Simulation summary

Within SCAN, post-perovskite CaPtO3 is found to have an elastic stiffness constant C33 of 343 GPa, an elastic stiffness constant C44 of 73.6 GPa and an elastic stiffness constant C66 of 101 GPa.
Mn3Sn (P63/mmc) was studied in OFR2, where its spin magnetic moment of Mn equals 2.36 Bohr magnetons. Measurements on Mn3Sn (P63/mmc) find an ordered moment of 3 μB (hexagonal, AB-stacked breathing kagome, for Mn, neutron diffraction).
Within r²SCANh, HgTe (F-43m) is found to have a lattice constant a of 6.551 angstrom. As measured, it has a = 6.46 Å (coloradoite, cubic).
Within PBE, NaGe3P3 (Pmc21) is found to have a lattice constant a of 3.661 angstrom, a cell length b of 8.511 angstrom and a lattice constant c of 10.528 angstrom. When it is measured, a = 3.628, b = 8.407, c = 10.332 Å (93 K, diffraction, on the paper's own axes).
scheelite CaWO4 was studied in PBEsol (remark: without LO-TO splitting), where its highest Γ-point phonon frequency equals 906 1/cm. Experimentally, it has a highest zone-centre phonon of 910 cm⁻¹ (spontaneous Raman).
SrCu2O2 (I41/amd) was studied in HSE06+D3, where its computed energy band gap equals 3.01 eV. Measurements on it find a band gap of 3.3 eV.
Within vdW-DF2, Cs2MgSn3Se8 (P212121) is found to have an atomic volume of 37.3 Å³/atom. In the lab, it shows a volume of 33.29 Å³/atom (293 K, diffraction).
Within LC-ωPBE, Ba3Ho2P4S16 (Pbcn) (on the r2SCAN structure) (remark: 4f levels left out) is found to have a computed energy band gap of 8.52 eV.
Within B3LYP, Cu3CdTi4O12 (Im-3) (remark: in its own antiferromagnetic order) is found to have a net spin moment of 0.00 μB per atom.
Within PBE0, CsCl-type TlBr (remark: of the electrons alone, at long wavelengths) is found to have a refractive index (RI) of 2.26 and a n_max − n_min of 0.000. When it is measured, the refractive index is 2.338 (at 9980 nm, 318 K).
K2Sn2S5 (C2/c) was studied in BEEF-vdW, where its atomic volume equals 28.1 Å³/atom.
Within rev-vdW-DF2, spinel ZnGa2O4 (Fd-3m) is found to have an atomic volume of 10.6 Å³/atom.
PtTe (R-3m) was studied in r²SCAN+D4, where its longitudinal wave velocity vl equals 2.97 km s⁻¹, its transverse acoustic velocity equals 1.55 km s⁻¹ and its Debye temperature (ΘD) equals 176 K.
Within revPBE+D3, EuCdGeSe4 (Ama2) is found to have a formation enthalpy of -0.88 eV per atom.
tetragonal Mn2B (I4/mcm) was studied in vdW-DF2, where its spin magnetic moment of Mn equals 1.44 Bohr magnetons and its spin magnetic moment of B equals 0.00 Bohr magnetons.
B2 YMg (Pm-3m) was studied in SCAN, where its formation enthalpy equals -0.11 eV per atom. Experimentally, YMg (Pm-3m) has a formation enthalpy of -25.3 kJ/mol (by calorimetry).
Cu2NiSn (Fm-3m) was studied in PBE0, where its formation enthalpy equals 0.01 eV per atom. Experimentally, Cu2NiSn (alloy, Fm-3m) has a formation enthalpy of -56.39 kJ/mol, or -0.1461 eV/atom (298 K, tin solution drop calorimetry).
Within B3LYP, ZrI3 (Pmmn) (remark: it relaxed far from the starting structure) is found to have a computed energy band gap of 1.77 eV.
Within rev-vdW-DF2, L12 LiAl3 is found to have an elastic stiffness constant C33 of 132 GPa, an elastic stiffness constant C44 of 37.6 GPa and an elastic stiffness constant C66 of 37.6 GPa.
Within HSE06, Eu2W3O12 (C2/c) is found to have a computed Eg (direct) of 3.27 eV.
Within PBE, zinc-blende InSb (F-43m) is found to have a formation enthalpy of -0.12 eV per atom. When it is measured, the formation enthalpy is -30.5 kJ/mol (cubic, 298 K).
Within optB86b-vdW, Sr4V2O4(Se2O5)(SeO3)4 (Fdd2) is found to have an atomic volume of 14.7 Å³/atom. Measurements on it find a volume of 14.90 Å³/atom (296 K, diffraction).
cubic BaF2 was studied in MS2, where its formation enthalpy equals -3.90 eV per atom. In the lab, BaF2 (Fm-3m) shows a formation enthalpy of -1207.1 kJ/mol (298 K).
DyNiSb (F-43m) (on the r2SCAN structure) was studied in mBJ (remark: 4f levels left out), where its computed energy band gap equals 0.33 eV. In experiments on DyNiSb (F-43m), the band gap is 0.13 eV (quoted experiment).